Ca-Sc-Cu-Pb compound CaScCu2Pb2 (P-3m1), +1.5% (0001) biaxial strain, out-of-plane dimension fixed / DFT-r2SCAN / density of states within about 0.2 eV of the Fermi level: 0.435 states/eV per atom / mean in-plane stress, positive in tension: 2.421 GPa
magnesium zinc telluride MgZn4Te5 (I-4) / optB88-vdW (remark: doubtful: it includes the strain energy of another functional's geometry) / formation energy: -0.5 eV/atom
potassium strontium rhodium hydride KSrRhH6 (F-43m) / DFT-HSE06 / calculated smallest direct gap: 4.505 eV
LuCoIrGe2 (I-4m2), +0.75% biaxial strain in the (001) plane / DFT-HSE06 / lowest optical phonon at the zone centre (negative if imaginary): 95.00 cm⁻¹
lithium tantalum oxide Li3TaO4 (C2/m) / WC / calculated band gap: 2.6 eV [experiment: Li3TaO4 (alloy, Fm-3m): band gap 4.65 eV]
molybdenum tin antimonide Mo2Sn3Sb (Fmm2) / PET-OMat-S (machine-learned potential) / lowest optical phonon at the zone centre (negative if imaginary): 98.49 cm⁻¹
Sc2Ga2AlN5 (R3m), on the lattice of In2Ga2AlN5 / DFT-HSE06 / calculated band gap: 3.4 eV
Mg-Ru-Ga compound Mg2RuGa3 (R-3m) / HISS / density of states within about 0.4 eV of the Fermi level: 0.287 states/eV per atom